Computed values

Task: estimate the GW (G₀W₀@PBEsol) result for epsilon-iron monosilicide (P2_13) (uniaxial strain ε = +0.8% along [111]) (remark: doubtful: the gap is so narrow that the bands may be crossed or inverted).
Answer: theoretical VBM–CBM gap 0.1 eV
Experiment gives unstrained FeSi (B20, P213) a band gap of 0.05 eV (at low temperature, approximate).

Q: What does Stillinger-Weber (force field) give for Hg5S2Se2Te (I-4m2) (Imm2 order with 57% unlike pairs)?
A: The atomic volume is 28 Å3/atom.

Q: What does PET-OMat-S (machine-learned potential) give for hcp zinc (P6_3/mmc) (remark: doubtful: it relaxed to a cell whose proportions differ from the given one's by over 8%)?
A: The atomic volume is 15 Å3/atom.
In the lab, it shows a volume of 15.21 Å³/atom (diffraction).

Task: estimate the DFT-PBEsol result for ThOs2Si2 (I4/mmm) (-1.5% uniaxial strain along [001]).
Answer: atomic volume 17 Å3/atom

Q: What does DFT-r2SCAN give for Rb6Fe2O5 (Cm)?
A: The highest spin moment of any atom is 3.490 μ_B.

Q: What does DFT-PBE give for monoclinic TiAl3 (titanium trialuminide) (C2/m) (remark: doubtful: it includes the strain energy of another functional's geometry)?
A: The ΔEf is -0.2 eV per atom.
As measured, TiAl3 (I4/mmm) has a formation enthalpy of -35 kcal/mol (298 K).

Task: estimate the MACE-MPA-0 (machine-learned potential) result for cubic Ni3Al7 (Im-3m).
Answer: incompressibility 118 GPa

Task: estimate the DFT-PBE result for defect chalcopyrite zinc gallium selenide.
Answer: atomic volume 25 Å3/atom

Q: What does rev-vdW-DF2 give for monoclinic Zn2Si2S3Te3 (C2/m)?
A: The ⟨d⟩ from the Zn site to its 6 NNs is 2.685 Å.

Q: What does Stillinger-Weber (force field) give for trigonal ordered Cd0.5Zn0.5S (P3m1) ((0001) biaxial strain, ε∥ = +1%, ε⊥ = 0)?
A: The strain energy Es is 2.621 meV per atom and the mean in-plane normal stress in the tension-positive convention is 1.862 GPa.

Q: What does DFT-PBEsol give for monoclinic PtPd2NiSi4 (Pm) (under biaxial strain of -1% in the (010) plane)?
A: The density of states within about 0.2 eV of the Fermi energy is 0.256 states/eV per atom, the strain energy Es is 1.675 meV per atom and the mean in-plane normal stress in the tension-positive convention is -1.901 GPa.

Q: What does DFT-r2SCAN give for cubic SRO (remark: not the ground state)?
A: The density of states within about 0.2 eV of the Fermi energy is 0.239 states/eV per atom and the spin polarization near the Fermi level is -61.08 %.